Calculated properties

| crystal | space group | case | measured | functional | remark | result |
|---|---|---|---|---|---|---|
| monoclinic SnNbO4 (tin niobium oxide) | Cm | - | - | r²SCAN | - | magnetic moment 0.00 μB/atom |
| hexagonal Hf36Si17C18Sb | P-6m2 | - | - | r²SCAN | - | ΔH_f -0.84 eV per atom |
| B2 AlIr | - | - | - | r²SCAN | - | K_0 252 GPa |
| monoclinic Cu4GaAl7O16 (copper gallium aluminum oxide) | P2/m | - | - | r2SCAN+U | - | elastic shear modulus 92 GPa; Young's modulus 240 GPa |
| monoclinic Ho4Pd4Ga16H (holmium palladium gallium hydride) | Cm | non-spin-polarized | - | r²SCAN | - | crystallographic density D_x 8.46 g/cm3; density of states at the Fermi level 0.25 per eV per atom |
| tetragonal NaYTe4 (sodium yttrium telluride) | P4/nbm | - | - | HSE06 | - | calculated direct band gap 1.67 eV |
| rhombohedral Ba8La15CrO32 (barium lanthanum chromium oxide) | R-3m | - | - | HSE06 | the magnetic order is undecided | magnetic moment 0.05 μB/atom |
| trigonal Cs2LiRuI6 (cesium lithium ruthenium iodide) | P-3m1 | - | - | r2SCAN+rVV10 | - | ΔH_f -1.05 eV per atom |
| alpha-SrSiO3 | C2/c | pH: 7 | - | a Pourbaix diagram (r2SCAN, with tabulated energies of ions and oxides) | - | ΔG_pbx (pH 7, 1.23 V) 0.16 eV per atom; mole fraction of constituent elements other than O and H leached or evolved as gas at 1.23 V, pH 7 100 %; V(O-containing solid products)/V(parent) at pH 7, E = 1.23 V 0.0 |
| monoclinic Sr2GaRuO6 (strontium gallium ruthenium oxide) | C2/m | - | - | r²SCAN | - | volume per atom 11.9 Å^3/atom |
| tetragonal Ba2ZnN2 (barium zinc nitride) | I4/mmm | - | - | r²SCAN | - | crystallographic density D_x 5.43 g/cm3; decomposition energy ΔE_d (compound minus competing phases) -55 meV/atom; cohesive energy 3.64 eV per atom |
| orthorhombic V2SiO4 | Pnma | - | - | r2SCAN+U | - | volume per atom 11.1 Å^3/atom |
| tetragonal Al2GeSe | I-42d | - | - | r²SCAN | - | r2SCAN high-frequency relative permittivity 9.22 |
| tetragonal Cd2Si2AsP3 | P-4 | neutral cadmium vacancy, Cd-rich growth conditions | - | r2SCAN+rVV10 | - | formation energy 2.47 eV |
| monoclinic KNaCdO2 (potassium sodium cadmium oxide) | C2/m | - | - | r²SCAN | - | ΔH_f -1.30 eV per atom |
| tetragonal Li-Mn-Zn compound LiMnZn6 | P4/mmm | (112) slab | - | r²SCAN | - | adsorption energy of the undissociated H2O molecule with the r²SCAN meta-GGA -0.56 eV |
| monoclinic Hf3SnO8 (hafnium tin oxide) | P2 | - | - | HSEsol | - | calculated direct band gap 5.71 eV; crystallographic density D_x 9.10 g/cm3; decomposition energy ΔE_d (compound minus competing phases) 44 meV/atom |
| orthorhombic HoCoSi2 (holmium cobalt silicide) | Cmcm | - | - | r²SCAN | 4f moments left out | magnetic moment 0.00 μB/atom |
| rhombohedral Li2TcCl6 (lithium technetium chloride) | R-3 | - | - | HSE06 | - | calculated E_gap 3.19 eV |
| cubic Lu-Ta-Ru compound LuTaRu2 | Fm-3m | neutral tantalum vacancy, Ta-rich growth conditions | - | r²SCAN | - | formation energy 3.11 eV |
| orthorhombic K2CuVSe4 (potassium copper vanadium selenide) | Fddd | - | - | r²SCAN | - | magnetic moment 0.00 μB/atom |
| monoclinic Zn2Al2S5 (zinc aluminum sulfide) | C2 | - | - | r²SCAN | - | ΔH_f -1.14 eV per atom |
| orthorhombic K2Nb3Se6 (potassium niobium selenide) | Amm2 | - | - | r2SCAN+rVV10 | - | calculated E_gap 0.00 eV |
| tetragonal zircon BiVO4 | I41/amd | - | density = 6.25 g/cm³ (dreyerite, X-ray) | r²SCAN | - | crystallographic density D_x 6.26 g/cm3; decomposition energy ΔE_d (compound minus competing phases) -61 meV/atom; cohesive energy 5.17 eV per atom |